## HoCuO3 (space group Pnma)
r2SCAN+U results
atomic volume: 12.1 Å³/atom

## RuAl<sub>2</sub> (space group I4/mmm)
r2SCAN meta-GGA results
atomic volume: 13.7 Å³/atom

## BeO (space group Fm-3m)
HSE06 hybrid DFT results
atomic volume: 5.9 Å³/atom
lab value: BeO (P63mc): volume 6.90 Å³/atom (diffraction)

## MgHf<sub>2</sub>H<sub>6</sub> (space group R-3m)
r2SCAN meta-GGA results
atomic volume: 8.6 Å³/atom